Ga₅AlAs₆ (Cm) by SCAN => calculated minimum vertical band gap 0.942 eV
Ba₂LaTaO₆ (Pmm2) by HSE06@PBE => calculated minimum vertical band gap 4.887 eV
PbBiO2Cl (Cmcm), -3% biaxial strain in the (100) plane by TPSS => calculated minimum vertical band gap 1.940 eV [measured: PbBiO2Cl (Cmcm): optical gap 2.45 eV (at an unstated temperature, by diffuse reflectance, on a powder)]
MgFBr (P6₃/mmc) by hybrid DFT (HSE06) => calculated minimum vertical band gap 5.171 eV